Within r²SCAN+rVV10, Pd2Ir2S5 [Pc] is found to have a volume of 16.3 Å³ per atom. La4AsO2 [P1] was studied in r²SCAN+rVV10, where its volume equals 23.8 Å³ per atom. Within r2SCAN, LuGaO [P4_2/mmc] is found to have a volume of 16.7 Å³ per atom. LaMgNiN3 [Cm] was studied in r2SCAN, where its volume equals 14.6 Å³ per atom. PtAu2ZrO5 [Pnma] was studied in r2SCAN, where its volume equals 13.3 Å³ per atom. K2BaBi3MnFe5O15 [Pmmn] was studied in r2SCAN, where its volume equals 13.1 Å³ per atom. TeO2 [P21/c] was studied in r²SCAN+D4, where its volume equals 13.2 Å³ per atom. Experimentally, TeO2 (P41212) has a volume of 14.70 Å³/atom (diffraction). TiTaCo6 [Fm-3m] was studied in r2SCAN, where its volume equals 11.7 Å³ per atom. Within r2SCAN, Fe4Ir3Ga [R-3m] is found to have a volume of 13.3 Å³ per atom. Within r2SCAN, Hf2GeN4 [P2_1/m] is found to have a volume of 12.4 Å³ per atom. Within r2SCAN, Cu2TaO3 [P2] is found to have a volume of 13.1 Å³ per atom. Within r2SCAN, La2YCuO5 [C2/m] is found to have a volume of 17.4 Å³ per atom. Within r2SCAN, CaZrSe3 [Pnma] is found to have a volume of 28.3 Å³ per atom. Within r2SCAN, DyPtAu [I4mm] is found to have a volume of 19.9 Å³ per atom. NaCaNdF6 [P3] was studied in r²SCAN0, where its volume equals 12.7 Å³ per atom. Ta3V [Pm] was studied in r2SCAN, where its volume equals 17.1 Å³ per atom. LiCdBi [Pnma] was studied in r²SCAN+rVV10, where its volume equals 25.2 Å³ per atom. CuSnP [P6_3/mmc] was studied in r²SCAN+rVV10, where its volume equals 18.6 Å³ per atom. Within r2SCAN, WMo6Re2C9 [P-6m2] is found to have a volume of 10.2 Å³ per atom. Within r2SCAN, Cs8TeSe3 [Pm-3m] is found to have a volume of 52.5 Å³ per atom. Co2InAlO6 [P-1] was studied in r²SCAN+U, where its volume equals 11.1 Å³ per atom. Within r2SCAN, Ba3FeWN5 [Pnma] is found to have a volume of 19.4 Å³ per atom. Within r²SCAN+rVV10, SnVO3F [P2_1] is found to have a volume of 11.4 Å³ per atom. Within r²SCANh, GaAlO3 [R32] is found to have a volume of 9.0 Å³ per atom. NiGe4 [P-1] was studied in r2SCAN, where its volume equals 18.9 Å³ per atom. ZrSnGe2 [Pmm2] was studied in r2SCAN, where its volume equals 20.5 Å³ per atom. CuSnOF7 [P-1] was studied in r²SCAN+rVV10, where its volume equals 12.6 Å³ per atom. Y2FeRuO7 [Imma] was studied in r²SCAN+U, where its volume equals 11.8 Å³ per atom. MnSiO4 [I4_1md] was studied in HSE06, where its volume equals 8.4 Å³ per atom. BaCuCl4 [Cmc2_1] was studied in r²SCAN+rVV10, where its volume equals 24.0 Å³ per atom. Within r²SCAN+rVV10, Ga3SbAs2 [C2] is found to have a volume of 24.3 Å³ per atom. Ni5O8 [R-3m] was studied in r²SCAN+U, where its volume equals 10.2 Å³ per atom.